- indium (In) (Im-3m, #229): CHGNet 0.3.0 (machine-learned potential) atomic volume 28 Å³ per atom [lab value: In (I4/mmm): volume 26.02 Å³/atom (diffraction)]
- orthorhombic tridymite (silicon dioxide) (C222_1, #20), uniaxially strained by +1.5% along [100]: non-SCC DFTB (tight binding) atomic volume 14 Å³ per atom [lab value: unstrained SiO2 (C2221): volume 15.08 Å³/atom (diffraction)]
- Hf3ZrO8 (P-4m2, #115), (001) in-plane biaxial strain of -1.2%: PET-OMAD-S (machine-learned potential) atomic volume 11 Å³ per atom
- zirconium nitride fluoride (ZrNF) (F-43m, #216): WC atomic volume 12 Å³ per atom
- BaPt2S3 (P4_12_12, #92), (001) in-plane biaxial strain of -0.8%: PBE atomic volume 24 Å³ per atom [lab value: unstrained BaPt2S3 (P41212): volume 23.55 Å³/atom (diffraction)]
- CdTe (P63/mmc): PBE atomic volume 29 Å³ per atom [lab value: CdTe (F-43m): volume 34.01 Å³/atom (diffraction)]
- B1 indium(III) antimonide: rSCAN atomic volume 28 Å³ per atom [lab value: InSb (F-43m): volume 34.12 Å³/atom (diffraction)]
- Na6GeS (P-6m2), at 1 GPa: PBEsol atomic volume 24 Å³ per atom
- HfTiV2Si4 (Pm, #6): r2SCAN atomic volume 14 Å³ per atom
- Nb4Mn5Ni3 (P-6m2, #187): PBE atomic volume 13 Å³ per atom
- GeCO4 (Cc): RPBE atomic volume 12 Å³ per atom
- CoNiGeSi (Pmm2, #25), (100) in-plane biaxial strain of -1%: PBEsol atomic volume 12 Å³ per atom
- GaB3As2Sb2 (P3m1), -1.6% uniaxial strain along [0001]: PBEsol atomic volume 18 Å³ per atom
- monoclinic lithium metaborate, uniaxially strained by -0.75% along [001]: PBEsol atomic volume 9 Å³ per atom [lab value: unstrained LiBO2 (P21/c): volume 9.26 Å³/atom (diffraction)]
- Pd3NiGe2Si2 (Pm, #6), (001) in-plane biaxial strain of -1%: PBE atomic volume 15 Å³ per atom
- TiMoRe2 (Fm-3m, #225): PBE atomic volume 15 Å³ per atom
- HfZrSi4 (F222, #22): RPBE atomic volume 17 Å³ per atom
- AlBNP (P-6m2, #187): LDA atomic volume 15 Å³ per atom
- MoReS3Se (P3m1): PBE+D3(BJ) atomic volume 18 Å³ per atom
- PbCdS2 (I4/mcm, #140), external pressure of 6 GPa: r2SCAN atomic volume 21 Å³ per atom
- Sr3HfZr2O9 (P4/mmm, #123), uniaxially strained by -1% along [001]: revTPSS atomic volume 14 Å³ per atom
- half-Heusler ScAuSn: RPBE atomic volume 24 Å³ per atom [lab value: volume 22.04 Å³/atom (diffraction)]
- Pd5PbGa (R3m): PBE atomic volume 17 Å³ per atom
- LiAg3Br4 (C2/m, #12): GFN1-xTB (tight binding) atomic volume 23 Å³ per atom